Calculations on C18H19I2FeN6O3S2 (space group No. 9) with optPBE-vdW (remark: doubtful) yield a volume per atom of 12.0 Å³/atom.
With HSE06, we obtain for A15 V3Co (+1% (110) biaxial strain) a volume per atom of 12.2 Å³/atom.
Calculations on AgIn8Bi2 (space group No. 12) with PBEsol yield a volume per atom of 25.9 Å³/atom.
With mBEEF, we obtain for Co2CuAl (space group No. 123) (remark: doubtful) a volume per atom of 11.3 Å³/atom.
Calculations on CdYCu4 (space group No. 216) with LDA yield a volume per atom of 14.3 Å³/atom.
Calculations on Zr4MoN5 (space group No. 166) with PBEsol yield a volume per atom of 11.4 Å³/atom.
Calculations on Ni2GeS4 (space group No. 227) with PBEsol yield a volume per atom of 16.3 Å³/atom.
Calculations on hexagonal tungsten monocarbide (+1.5% (11-20) biaxial strain) with MS-PBEl yield a volume per atom of 10.6 Å³/atom. When unstrained WC (P-6m2) is measured, the volume is 10.32 Å³/atom (diffraction).
With rVV10, we obtain for C7H5Br2NO2 (space group P-1) (at 3 GPa) a volume per atom of 10.5 Å³/atom. Measurements on C7H5Br2NO2 (P-1) at ambient pressure find a volume of 12.35 Å³/atom (293 K, diffraction).
With PBEsol, we obtain for Co3AgRu3 (space group I4mm) a volume per atom of 12.6 Å³/atom.
With PBEsol, we obtain for Ca3V2O7 (space group I4/mmm) a volume per atom of 11.2 Å³/atom.
With PBEsol, we obtain for Sr3MnBi2O9 (space group No. 164) a volume per atom of 14.0 Å³/atom.
With vdW-DF2, we obtain for AlO (space group Imm2) (-3% biaxial strain in the (010) plane) a volume per atom of 15.0 Å³/atom.
Calculations on Pb4Sn4SeTe7 (space group No. 160) (external pressure of 1.5 GPa) with r2SCAN yield a volume per atom of 31.9 Å³/atom.
Calculations on chalcopyrite cadmium germanium diarsenide with r2SCAN yield a volume per atom of 25.3 Å³/atom.
Calculations on TiCo3 (space group No. 225) with MACE-MPA-0 (machine-learned potential) yield a volume per atom of 11.9 Å³/atom. Experimentally, TiCo3 (Pm-3m) has a volume of 11.80 Å³/atom (diffraction).
Calculations on InAl3BN5 (space group No. 160) with HSE06 yield a volume per atom of 10.4 Å³/atom.
With HSE06, we obtain for Ag2Tl (space group No. 63) a volume per atom of 20.7 Å³/atom.
With HSE06+D3, we obtain for CH4P2S (space group No. 18) (external pressure of 0.5 GPa) a volume per atom of 15.6 Å³/atom.
Calculations on KMn2Br7 (space group No. 65) with HSE06 (remark: not the ground state) yield a volume per atom of 34.5 Å³/atom.
Calculations on In2Al5As4P3 (space group R3m) with HSE06 yield a volume per atom of 23.3 Å³/atom.
With PBEsol, we obtain for LaNiGa3 (space group I4mm) (-0.75% uniaxial strain along [001]) a volume per atom of 18.2 Å³/atom.
Calculations on orthorhombic antiperovskite Sr3SiO (+1.2% (001) biaxial strain) with r2SCAN yield a volume per atom of 26.2 Å³/atom. When unstrained Sr3SiO (Pnma) is measured, the volume is 25.54 Å³/atom (diffraction).
With AM05, we obtain for Co3Ni (space group No. 166) (-1.5% (0001) biaxial strain) a volume per atom of 10.1 Å³/atom.
Calculations on Ta7V (space group Pmmm) (+1.6% biaxial strain in the (100) plane) with PBEsol yield a volume per atom of 17.4 Å³/atom.
With r2SCAN, we obtain for KNaLiCu3P2 (space group R3m) a volume per atom of 18.5 Å³/atom.
With PBEsol, we obtain for Ni2Cu3Pt3Al2 (space group No. 6) a volume per atom of 13.0 Å³/atom.
Calculations on In3Al3Se2Te4 (space group No. 8) with HSE06+D3 yield a volume per atom of 32.4 Å³/atom.
With PBEsol, we obtain for ZrPd2Cu (space group No. 139) a volume per atom of 15.2 Å³/atom.
With r²SCAN+rVV10, we obtain for C6H12N2PdS4 (space group No. 2) a volume per atom of 10.9 Å³/atom.
Calculations on C6H4BrN3 (space group No. 43) with HSE06+D3(BJ) yield a volume per atom of 12.0 Å³/atom.
Calculations on C7H10O5 (space group No. 1) with r²SCAN+rVV10 (remark: doubtful) yield a volume per atom of 8.3 Å³/atom. As measured, it has a volume of 8.71 Å³/atom (100 K, diffraction).